Computed values

WMoS2Se2 (Cm), sheet, 1 layer by HSE06@PBE -> E_vac − E_CBM 3.6 eV
B8 magnesium telluride, (10-10) surface plane, 7.3 Å film by LDA -> E_vac − E_CBM 4.3 eV
2H-MoTe2 (P63/mmc), sheet, 3 layers by LDA -> E_vac − E_CBM 4.2 eV; vs measured: MoTe2 (P63/mmc): electron affinity 4.14 eV (film, 5.6 nm, UPS valence edge combined with the Tauc gap)
In₃AsSb₂ (I-4m2), (100) surface plane, 9.0 Å film by WC -> E_vac − E_CBM 3.9 eV